Computed values

NaSrAs (space group F-43m) was studied in DFT-PBEsol, where its effective mass of electrons equals 0.17 m₀.
Within DFT (r2SCAN), V2TiTaN4 (space group Pmm2) is found to have a cell volume per atom of 9.4 Å^3/atom.
Within PET-OMAD-S (machine-learned potential), Sn2Ge3Si3 (space group Pm) is found to have a θD from the mean sound velocity of 306.2 K.
Within AM05, AlSb (space group P4_2/mnm) is found to have a heat of formation of -0.03 eV atom⁻¹. As measured, AlSb (F-43m) has a formation enthalpy of -50.4 kJ/mol.